DFT results

With PBE+D3(BJ), we obtain for 3R-WS2 [R3m] (remark: without LO-TO splitting) a top optical phonon of 433 cm⁻¹. Measurements on WS2 (P63/mmc) find a highest zone-centre phonon of 438 cm⁻¹ (at 300 K, by infrared reflectance, on a pressed pellet). With DFT-HSE06, we obtain for a sheet of Hf2TiS5Se an electron affinity of 5.20 eV. Calculations on Cu4In3AlO8 [P2/m, no. 10] (-0.5% uniaxial strain along [001]) with DFT-PBEsol yield a volume of 12.7 Å³ per atom. With DFT-PBEsol, we obtain for ZrSi5C3Ge3 [P3m1, no. 156] a density of 4.128 g/cm³, a mean distance to the nearest neighbour of 2.081 Å, a lattice constant a of 3.517 Å, a lattice constant c of 18.24 Å and a mean distance from the Zr site to its 3 nearest neighbours of 2.138 Å. Calculations on FeZn [Pm-3m] with optB86b-vdW yield a calculated band gap of 0.00 eV. With DFT-r2SCAN, we obtain for As3N5 [Imm2, no. 44] a mean electron mass of 0.26 electron masses. With DFT-PBEsol, we obtain for CaSrTi2O6 [P4mm, no. 99] (remark: doubtful) a mean electron mass of 0.64 electron masses. With LAK, we obtain for HfTi3Si4 [Pmmm, no. 47] a density of states within about 0.2 eV of the Fermi level of 0.476 states/eV per atom. With PET-MAD-S 1.6 (machine-learned potential), we obtain for HfTa2NbC4 [I4/mmm] (+1.5% biaxial strain in the (110) plane) a volume of 11.6 Å³ per atom. Calculations on Al4TeSeS2 [P3m1, no. 156] with PBE+D3(BJ) yield a hole mass (harmonic mean over directions) of 0.302 m_e, a shear modulus (Hill average) of 19.30 GPa, a Young's modulus (Hill average) of 47.92 GPa, an elastic constant C11 of 95.59 GPa and an elastic constant C12 of 25.41 GPa. Calculations on BaK2S2 [P-3m1, no. 164] with DFT-PBEsol yield a lowest optical phonon at the zone centre (negative if imaginary) of 82.97 cm⁻¹, a mean electronic relative permittivity of 3.897, a long-wavelength refractive index (mean over directions) of 1.974 and a birefringence (extraordinary less ordinary index) of -0.069. With DFT-r2SCAN, we obtain for NbMo [Cmmm, no. 65] a density of states within about 0.2 eV of the Fermi level of 0.602 states/eV per atom and a mean Fermi velocity of 7.721 10⁵ m/s. With PET-OMat-S (machine-learned potential), we obtain for 2H-SiGe a shear modulus (Hill average) of 51.93 GPa, a Young's modulus (Hill average) of 125.4 GPa, an energy relative to the Pm structure of 5.68 meV/atom, a Poisson's ratio (Hill average) of 0.208, a Vickers hardness (empirical estimate) of 7.842 GPa and a longitudinal speed of sound in a polycrystal of 6.078 km/s. With GFN1-xTB (tight binding), we obtain for PdNi3Si4 [Pm] (-1.5% biaxial strain in the (001) plane) (remark: doubtful: it relaxed to a cell whose proportions differ from the given one's by over 8%) an energy relative to the unstrained cell of 2.696 meV/atom and a mean in-plane stress, positive in tension of -1.727 GPa. Calculations on TiTaMo2 [Fm-3m, no. 225] with revPBE yield an energy of formation of -0.10 eV per atom. Calculations on CdZnTe2 [P-4m2, no. 115] (+1.6% uniaxial strain along [001]) with Stillinger-Weber (force field) yield an energy relative to the unstrained cell of 1.086 meV/atom and a uniaxial stress, positive in tension of 0.707 GPa. Calculations on Al3As2Sb [Imm2, no. 44] (+3.38% shear strain between [100] and [001]) with DFT-PBE (remark: doubtful) yield a mean electron mass of 0.34 electron masses. With DFT-PBE, we obtain for As [Pm-3m, no. 221] a bulk modulus of 79 GPa. In the lab, As (R-3m) shows a bulk modulus of 63.1 GPa (298 K). Calculations on Ga4TeSeS2 [P3m1, no. 156] (+1.6% biaxial strain in the (0001) plane) with SevenNet-0+D3(BJ) (machine-learned potential) (remark: without LO-TO splitting) yield a top optical phonon of 280 cm⁻¹. Calculations on Ga5AlSb6 [C222] with RPBE (remark: doubtful: the gap is so narrow that the bands may be crossed or inverted) yield a calculated smallest direct gap of 0.094 eV. Calculations on Cd2Sn2S3Te [Pmmm, no. 47] (at 4 GPa) with MS2 yield a density of states within about 0.2 eV of the Fermi level of 0.191 states/eV per atom. With PW91, we obtain for HfSnO4 [I4_1/a, no. 88] an energy relative to the P-4m2 structure of -12.99 meV/atom. Calculations on HfSn3Se8 [I-42m] (+0.75% biaxial strain in the (001) plane) with DFT-PBEsol yield a strain normal to the (001) plane of -0.759 %. Calculations on D0a NbNi3 (+2.4% biaxial strain in the (010) plane) with DFT-r2SCAN yield a longest distance from Ni to its first shell of neighbours of 2.729 Å and a strain normal to the (010) plane of -1.648 %. With PBE+D3(BJ), we obtain for LiAgF4 [P21/c] (remark: doubtful) a mean electron mass of 3.32 electron masses. Calculations on In6Se7 [P21/m] (at 3 GPa) with DFT-PBEsol yield a longest distance from Se to its first shell of neighbours of 3.021 Å and a change in volume of -5.925 %. With MACE-MPA-0 (machine-learned potential), we obtain for DyTaO4 [P2/c, no. 13] (remark: not the ground state) a bulk modulus of 139 GPa. With PBE+U, we obtain for Ba2GdSbO6 [Fm-3m, no. 225] a net moment of 0.70 μB per atom. Calculations on InAl3As4 [P-4m2, no. 115] with HSE06@PBE yield a calculated smallest direct gap of 1.736 eV. Calculations on ScB7N8 [Amm2, no. 38] with PET-OMAD-S+D3(BJ) (machine-learned potential) (remark: without LO-TO splitting) yield a top optical phonon of 1557 cm⁻¹. With PET-OMat-S (machine-learned potential), we obtain for Li6CSe [P-6m2, no. 187] (remark: without LO-TO splitting) a top optical phonon of 560 cm⁻¹. With PBE+D3(BJ), we obtain for SnSiO4 [P2, no. 3] (+3% uniaxial strain along [100], other dimensions held) a hole mass (harmonic mean over directions) of 4.098 m_e.